Q: What does DFT (r2SCAN) give for the potassium magnesium titanium fluoride K₂Mg₄TiF₁₄ (space group C2/m, No. 12)?
A: The compression modulus is 53 GPa.

Task: estimate the r²SCAN+U result for VO₂(B).
Answer: compression modulus 178 GPa
Experiment gives VO2 (C2/m) a bulk modulus of 129.1 GPa (nanostructure, X-ray diffraction in a diamond anvil cell).

Task: estimate the DFT (PBEsol) result for NaLi₅Zn₆V₅SbO₂₄ (space group P1, No. 1).
Answer: compression modulus 59 GPa

Q: What does DFT (r2SCAN) give for silver subfluoride (Ag₂F) (space group P3̄m1, No. 164)?
A: The compression modulus is 96 GPa.

Task: estimate the r²SCAN+rVV10 result for the chromium titanium oxide Cr₂TiO₈ (space group P2₁3, No. 198).
Answer: compression modulus 81 GPa

Task: estimate the DFT (r2SCAN) result for Hf₂B₂O₇ (space group P1̄, No. 2).
Answer: compression modulus 245 GPa

Task: estimate the r²SCAN+rVV10 result for Hf3Ge2As4 (space group Pnma).
Answer: compression modulus 124 GPa

Task: estimate the DFT (r2SCAN) result for FeSn(BO₃)₂ (space group R3̄, No. 148).
Answer: compression modulus 165 GPa

Q: What does DFT (r2SCAN) give for the iridium zinc gallium silicide Ir₄Zn₂GaSi (space group R3̄m, No. 166)?
A: The compression modulus is 257 GPa.

Q: What does r²SCAN+rVV10 give for LiAlSiTe₄ (space group I4̄, No. 82)?
A: The compression modulus is 27 GPa.

Q: What does DFT (r2SCAN) give for ScGaO3 (space group P63cm)?
A: The compression modulus is 198 GPa.

Q: What does DFT (r2SCAN) give for Ba₄ScHfTa₂O₁₂ (space group R3̄m, No. 166)?
A: The compression modulus is 170 GPa.